Calculated properties

CsNaHg₂P₂ (Ibam, #72) by r2SCAN -> volume 32.1 Å³/atom
ThCu₂P₂ (P3̄m1, #164) by r2SCAN+rVV10 -> volume 17.9 Å³/atom; vs experimental value: volume 18.18 Å³/atom (diffraction)
Ca2Pt3Zn (R-3m) by r2SCAN -> volume 18.4 Å³/atom
Na₃SF (Pm3̄m, #221) by HSE06+D3 -> volume 15.8 Å³/atom
TlInSiSe₄ (I4̄, #82) by r2SCAN+rVV10 -> volume 28.6 Å³/atom
Ge₂SbTe₂ (I4/mmm, #139) by r2SCAN -> volume 27.3 Å³/atom
thallium antimony sulfide (R3̄m, #166) by r2SCAN+rVV10 -> volume 25.5 Å³/atom; vs experimental value: TlSbS2 (P-1): volume 26.66 Å³/atom (diffraction)
NaLaCu2Sb2 (P-6m2) by r2SCAN -> volume 25.0 Å³/atom
Tl₂Sr₂O₃ (R3̄m, #166) by r2SCAN -> volume 20.2 Å³/atom
TlZnMoO₄(OH) (Pnma, #62), spin polarisation off by r2SCAN+rVV10 -> volume 13.3 Å³/atom
potassium niobium oxide (Pnma, #62) by PBEsol -> volume 12.8 Å³/atom; vs experimental value: KNbO3 (P4mm): volume 12.98 Å³/atom (diffraction)
TCP (R3̄, #148) by r2SCAN -> volume 11.4 Å³/atom; vs experimental value: Ca3(PO4)2 (R-3m): volume 11.42 Å³/atom (diffraction)